Computed values

With PET-OMat-S (machine-learned potential), we obtain for Be3Cd2S4Te [R3m] a mean atomic volume of 20.1 Å³ per atom.
Calculations on O4SiSn [C2] (+1.5% uniaxial strain along [010]) with MACE-MPA-0 (machine-learned potential) yield a mean atomic volume of 18.7 Å³ per atom.
With r2SCAN, we obtain for Al5As3GaP3 [P3m1] (+1% biaxial strain in the (0001) plane) a mean atomic volume of 22.0 Å³ per atom.
Calculations on the cadmium zinc selenide CdZnSe2 [R3m] with PET-OMAD-S+D3(BJ) (machine-learned potential) yield a mean atomic volume of 24.4 Å³ per atom.
With PBEsol, we obtain for luzonite-type As4GaIn3 [P-43m] a mean atomic volume of 26.8 Å³ per atom.
Calculations on Pb2SbNbTe6 [P-3m1] with PET-OMat-S (machine-learned potential) yield a mean atomic volume of 36.3 Å³ per atom.
With PET-OMat-S (machine-learned potential), we obtain for CoCu4IrMoW [Amm2] a mean atomic volume of 13.2 Å³ per atom.
With PET-OMat-S (machine-learned potential), we obtain for the nickel zinc germanide Ni3Zn3Ge2 [Pm] (+1.5% biaxial strain in the (001) plane) a mean atomic volume of 13.2 Å³ per atom.
Calculations on NdCuMnSn2 intermetallic [P4/nmm] with PBE yield a mean atomic volume of 21.9 Å³ per atom.
Calculations on high quartz (O2Si) with PBE+D3(BJ) yield a mean atomic volume of 13.8 Å³ per atom. When O2Si (P6222) is measured, the volume is 13.23 Å³/atom (diffraction).
With WC, we obtain for I3P3Sb4 [Pm] (at 3 GPa) a mean atomic volume of 26.9 Å³ per atom.
Calculations on CdGa2MgO8Sc2 [Pm] with PBEsol yield a mean atomic volume of 11.8 Å³ per atom.
Calculations on BiCu3S3 [R-3] (-1.6% biaxial strain in the (0001) plane) with PBE yield a mean atomic volume of 18.8 Å³ per atom. In the lab, unstrained BiCu3S3 (P212121) shows a volume of 19.26 Å³/atom (diffraction).
Calculations on the indium gallium oxide InGaO3 [I4/mcm] (at 2.5 GPa) with PBEsol yield a mean atomic volume of 10.7 Å³ per atom. When InGaO3 (P63/mmc) at ambient pressure is measured, the volume is 11.42 Å³/atom (diffraction).
With PBE, we obtain for the titanium tantalum oxide TiTaO4 [P-4m2] a mean atomic volume of 10.5 Å³ per atom.
With LDA, we obtain for Ti2PtNiSi4 [Pm] (+1% biaxial strain in the (001) plane) a mean atomic volume of 14.3 Å³ per atom.